Computed values

DFT (PBEsol) gives NiVAs2 in Pmn21 (-1.6% uniaxial strain along [100]) a lattice constant a of 3.314 Å, a lattice constant b of 5.566 Å, a lattice constant c of 6.178 Å, a density of 7.563 g/cm³, a mean distance to the nearest neighbour of 2.392 Å and a shortest distance from Ni to its first shell of neighbours of 2.393 Å. DFT (PBEsol) gives NiSc6Te2 in P-62m, No. 189 (-0.8% strain applied along the [11-20] axis) a lattice constant a of 7.699 Å, a lattice constant c of 3.689 Å, a density of 5.151 g/cm³, a mean distance to the nearest neighbour of 2.804 Å, a shortest distance from Ni to its first shell of neighbours of 2.585 Å and a longest distance from Ni to its first shell of neighbours of 2.630 Å. Experiment gives unstrained NiSc6Te2 (P-62m) a = 7.741 Å (polycrystal, 295 K, powder X-ray diffraction). DFT (PBE) gives L12 FeNi3 in Pm-3m, No. 221 a net magnetic moment of 1.2 μB per atom. In experiments on it, the saturation moment per atom is 1.183 μB (magnetic induction). DFT (PBE) gives InAlSb2 in R3m (-3% uniaxial strain along [0001], other dimensions held) an energy relative to the unstrained cell of 8.105 meV/atom and a uniaxial stress, positive in tension of -2.636 GPa. PET-OMat-S (machine-learned potential) gives Ga3P2As in Cc, No. 9 (-2% isotropic strain within the (001) plane) a volume of 21 Å³ per atom. PET-OMAD-S (machine-learned potential) gives ZnLi3 in Fm-3m, No. 225 a volume of 16 Å³ per atom. PET-MAD-S 1.6 (machine-learned potential) gives Ti2ZrHfO8 in Cm, No. 8 (+3.38% [010]/[100] shear strain) an energy relative to the unstrained cell of 1.378 meV/atom and a shear stress of 1.042 GPa. rev-vdW-DF2 predicts that ordered MoS0.5Te1.5 in P3m1, No. 156 (-2% isotropic strain within the (0001) plane) has a mean electron effective mass of 0.49 electron masses. PET-MAD-S 1.6 (machine-learned potential) gives Zn2CdTe3 in P3m1, No. 156 (-1% strain applied along the [1-100] axis) a volume of 31 Å³ per atom. GLLB-SC gives aluminium niobate (AlNbO4) in P-4m2, No. 115 (remark: doubtful) a mean electron effective mass of 1.02 electron masses. DFT (PBE) gives HgCdZn2S4 in P-42m, No. 111 (same cell size and shape as Zn2CdHgSe4) a computed band gap of 0.5 eV. DFT (PBEsol) gives CoTiGe2Si2 in R3m, No. 160 a density of states within about 0.2 eV of the Fermi level of 0.378 states/eV per atom. DFT (PBEsol) predicts that tungsten carbide (WC) in P63mc, No. 186 (same cell size and shape as WN) has a mean Fermi velocity of 3.842 10⁵ m/s. DFT (PBE) predicts that strontium dicarbide-II (-2% strain applied along the [001] axis) has a lowest optical phonon at the zone centre (negative if imaginary) of 60.43 cm⁻¹, a mean electronic relative permittivity of 3.535 and a long-wavelength refractive index (mean over directions) of 1.880. GW (G0W0@LDA) gives Al3PAs2 in P3m1, No. 156 (at 4 gigapascals) a computed smallest direct gap of 2.818 eV. PBE+D3(BJ) predicts that ordered Hf0.5Ti0.5I4 in P2, No. 3 (+1% uniaxial deformation along [100], cell otherwise fixed) (remark: doubtful) has a mean electron effective mass of 2.20 electron masses.